[DFT-r2SCAN] MgIr2Si2 (I4/mmm, #139): bare intraband plasma frequency ħω_p = 5.76 eV, minimum unscreened plasma energy over polarizations = 3.47 eV, energy of the lowest plasmon mode = 20.00 eV, solar absorptance of an opaque sample = 39 %, light transmittance τv of a 10 nm layer = 22 %, spectral width of the indefinite-permittivity range = 0.00 eV
[DFT-r2SCAN] Ta2Co (I4/mcm, #140): mean Bader charge on tantalum atoms = 0.65 e, mean Bader charge on cobalt atoms = -1.30 e
[r²SCAN+rVV10] C12H17ClN4O (P-1): mean Bader charge on carbon atoms = 0.45 e, mean Bader charge on hydrogen atoms = 0.07 e, mean Bader charge on oxygen atoms = -1.21 e, mean Bader charge on nitrogen atoms = -1.30 e, mean Bader charge on chlorine atoms = -0.21 e
[DFT-r2SCAN] ScZrPd2 (P4/mmm, #123): interband ε2 at 3 eV = 5.7, interband ε2 at 5 eV = 13
[DFT-r2SCAN] Na2RuO3 (C2/c, #15): mean atomic volume = 11 Å³ per atom; vs lab value: volume 11.30 Å³/atom (diffraction)
[DFT-r2SCAN] Sr2Rh4PdSn3 (P-4m2, #115): dNN(Rh–Sn) = 2.61 Å, dNN(Rh–Pd) = 2.65 Å, dNN(Sr–Rh) = 3.36 Å
[DFT-r2SCAN] Zr2Ni2InSb (I-42d, #122): electron density-of-states effective mass = 1.6 m0, effective density of states in the conduction band at 300 K = 5e+19 cm⁻³, energy offset of the second conduction band from the first = 0.00 eV, hole effective mass mh* = 1.4 m0, valence-band density-of-states effective mass = 5.3 m0, effective density of states in the valence band at 300 K = 3e+20 cm⁻³
[DFT-r2SCAN] ScNi4Si2 (P42/mnm, #136): optical reflectivity R at 450 nm = 46 %, optical reflectivity R at 550 nm = 56 %, optical reflectivity R at 633 nm = 58 %, optical reflectivity R at 650 nm = 59 %
[r²SCAN+rVV10 shifted to the HSE06 gap] CsGdMgSe3 (Cmcm, #63): direct-transition absorption onset at α = 1 × 10⁴ cm⁻¹ = 3.46 eV, calculated offset of the absorption onset above the band gap = 0.17 eV, direct-transition absorption onset at α = 10 × 10⁴ cm⁻¹ = 3.58 eV, absorption coefficient at 589 nm from direct transitions = 0.00 per μm, ideal solar conversion efficiency of a 0.5 micron thick PV cell without phonon-assisted absorption = 1.4 %
[DFT-r2SCAN] CaCu3Sn4O12 (Im-3, #204): unsigned on-site spin magnetic moment (Cu, w/ SOC) = 0.67 μ_B, net μ_spin (SOC) = 2.99 μB per formula unit
[DFT-r2SCAN] Y6GeSe5 (C2/m, #12): optical reflectivity R at 450 nm = 23 %, optical reflectivity R at 550 nm = 19 %, optical reflectivity R at 633 nm = 10 %, optical reflectivity R at 650 nm = 12 %
[r²SCAN+rVV10] LaPtSb (P63mc, #186): average interband contribution to Im(ε) in the 800–2500 nm range = 17
[DFT-r2SCAN] Ta6AlGe (Pm-3, #200): plasma energy = 4.20 eV, vF,rms = 2.95 ×10⁵ m/s, electrical resistivity times electron MFP = 8.82 ×10⁻¹⁶ Ω m²
[DFT-r2SCAN] Na3CeCr2Se6 (C2/m): Cr-site Vzz = -0.17 ×10²¹ V/m², η of the EFG at Cr = 0.35, unsigned quadrupole coupling constant (QCC) of Cr = 0.616 MHz, highest nuclear quadrupole resonance frequency of chromium = 0.314 MHz
[r²SCAN+rVV10] K4CeAc3S8 (R-3m, #166): mean Bader charge on potassium atoms = 0.81 e, mean Bader charge on cerium atoms = 1.90 e, mean Bader charge on actinium atoms = 2.06 e, mean Bader charge on sulfur atoms = -1.41 e
[DFT-HSE06] C2O5F2 (P41212, #92): calculated bandgap = 7.2 eV
[DFT-r2SCAN] CuAg9 (Cmmm, #65): mean atomic volume = 17 Å³ per atom
[r²SCAN+rVV10] C6H9IO4 (P212121): dNN(H–O) = 0.98 Å, dNN(C–H) = 1.09 Å, dNN(C–O) = 1.41 Å, dNN(C–I) = 2.17 Å
[r²SCAN+SOC] C21H14ClNO (P-1, #2): spin-orbit-induced spin splitting in the valence band = 0.00 meV, valence-band spin-splitting constant = 0.00 eV Å, CB spin splitting = 0.00 meV, SOC-induced spin-splitting parameter α (conduction band) = 0.00 eV Å
[DFT-r2SCAN] V6NiGe (Pm-3): shear modulus = 97.5 GPa, modulus of elasticity = 251 GPa, negative ratio of transverse to axial strain = 0.29, volumetric mass density = 7.03 g cm⁻³, bulk modulus = 200 GPa, universal anisotropy = 0.13
[DFT-r2SCAN] C14H15NO2 (Aea2, #41): r2SCAN Eg w/o SOC = 2.66 eV
[DFT-r2SCAN] Zr4C2As (Cmcm, #63): maximum ρλ over the transport axes = 47.4 ×10⁻¹⁶ Ω m²
[DFT-r2SCAN] LaNi2B2 (C2/c, #15): mean Bader charge on lanthanum atoms = 1.52 e, mean Bader charge on nickel atoms = -0.23 e, mean Bader charge on boron atoms = -0.53 e
[r²SCAN+rVV10] ZrSiTe4 (Cmc21, #36): ⟨V_Bader⟩(Zr) = 14.7 Å³, ⟨V_Bader⟩(Si) = 17.9 Å³, ⟨V_Bader⟩(Te) = 35.8 Å³